Computed values

formula & symmetry & case & functional & remark & result & expt. \\
\hline
cubic antiperovskite Sr$_3$SnO & - & - & mTASK & - & calculated bandgap 0.73 eV & - \\
Y$_6$SbAs$_3$Se$_2$ & C2 & - & DFT (LDA) & doubtful: it includes the strain energy of another functional's geometry & enthalpy of formation -1.68 eV atom⁻¹ & - \\
Rb$_2$SnBrI$_3$ & Immm & - & DFT (LDA) & - & reciprocal of the direction-averaged inverse hole effective mass 0.089 mₑ & - \\
Ti-Os-Sn compound TiOs$_2$Sn & Fm$\bar{3}$m & - & DFT-PBEsol & - & mean density of states in a window of roughly ±0.2 eV centred on E$_F$ 0.060 states/eV per atom; VRH shear modulus G 124.8 GPa; Hill Young's modulus E$_H$ 322.0 GPa; C11 408.7 GPa; C12 178.9 GPa; C44 131.9 GPa & - \\
Ag3AlGa2O6 & C2/m & +1% uniaxial strain along [001] & DFT-HSE06 & - & calculated bandgap 2.32 eV & - \\
cesium rubidium gold fluoride CsRbAuF$_6$ & Cm & - & DFT-HSE06 & - & enthalpy of formation -1.82 eV atom⁻¹ & - \\
Ti-Nb-In compound TiNb$_5$In$_2$ & I4/mmm & - & DFT-PBEsol & without LO-TO splitting & highest-frequency Γ mode without LO–TO splitting 249 1/cm & - \\
Pb$_4$SSe$_2$Te & C2/m & - & DFT-PBEsol & - & volume per atom 28.8 Å³ per atom & - \\
tantalum digermanide & I4/mmm & on the lattice of MoGe2 & optB88-vdW & - & mean density of states in a window of roughly ±0.2 eV centred on E$_F$ 0.282 states/eV per atom; mean magnitude of the group velocity on the Fermi surface 7.826 10⁵ m/s & - \\
copper silver phosphide CuAg$_7$P$_4$ & P$\bar{4}$3m & - & DFT-r2SCAN & - & volume per atom 17.9 Å³ per atom & - \\
zinc-blende CdTe & F-43m & - & DFT-PBEsol & - & bulk modulus K 42 GPa & bulk modulus = 42.4 GPa \\
GeBiTe2Se & C2 & +0.5% biaxial strain in the (001) plane & rVV10 & - & lowest q = 0 optical phonon frequency ν$_{opt}$ (minus sign if imaginary) 19.46 1/cm & - \\
La-Au-Zn compound LaAu$_4$Zn & F$\bar{4}$3m & on the lattice of LaPt4Zn & DFT-HSE06 & - & mean density of states in a window of roughly ±0.2 eV centred on E$_F$ 0.416 states/eV per atom & - \\
gallium niobate & Cmcm & on the lattice of LuNbO4 & HSE06+BSE & - & binding energy E$_b$ of the lowest-energy direct exciton 0.736 eV; refractive index at 589 nm including excitonic effects 2.063 & - \\
Rb2BeO2 & I4/mmm & - & evGW@r²SCAN & - & calculated smallest direct gap 5.885 eV & - \\
CuSi & Pm-3m & - & DFT-r2SCAN & - & mean density of states in a window of roughly ±0.2 eV centred on E$_F$ 0.376 states/eV per atom; mean magnitude of the group velocity on the Fermi surface 12.23 10⁵ m/s & - \\
Sc-Pd-Ag compound ScPd$_2$Ag & P4/mmm & - & DFT (LDA) & - & mean density of states in a window of roughly ±0.2 eV centred on E$_F$ 0.356 states/eV per atom; mean magnitude of the group velocity on the Fermi surface 2.342 10⁵ m/s & - \\
tin tantalum niobium oxide SnTaNbO$_6$ & Cm & +1% biaxial strain in the (001) plane & DFT-r2SCAN & - & E(ε) − E(0) 1.639 meV/atom; mean biaxial stress (tension positive) 1.787 GPa & - \\
Eu$_2$Au$_4$ZnGaIn$_2$ & C222 & - & DFT-HSE06 & - & mean density of states in a window of roughly ±0.2 eV centred on E$_F$ 0.418 states/eV per atom; DOS spin polarization near E$_F$ 0.55 %; maximum spin magnetic moment on a single atom 6.990 μ_B & - \\
strontium cadmium antimonide Sr$_2$CdSb$_2$ & Cmc2$_1$ & +1% uniaxial strain along [001], other dimensions held & DFT-HSE06 & - & lowest q = 0 optical phonon frequency ν$_{opt}$ (minus sign if imaginary) 51.87 1/cm & - \\
Ba$_2$CN$_2$BrCl & Cm & - & SG4 & - & effective mass of electrons 0.47 mₑ & - \\
La-Ag-Zn compound LaAg$_3$Zn & Cm & - & PET-OMat-S (machine-learned potential) & - & bulk modulus K 64 GPa & - \\
La-In-Ag-Zn compound La$_6$InAgZn$_4$ & I4/mmm & -1.2% uniaxial strain along [001] & HSE12 & - & mean density of states in a window of roughly ±0.4 eV centred on E$_F$ 0.747 states/eV per atom & - \\
magnesium boron nitride & P4/mmm & -2.4% uniaxial strain along [001] & DFT-PBEsol & - & E(ε) − E(0) 5.024 meV/atom; uniaxial stress (+ tensile, − compressive) -6.193 GPa & - \\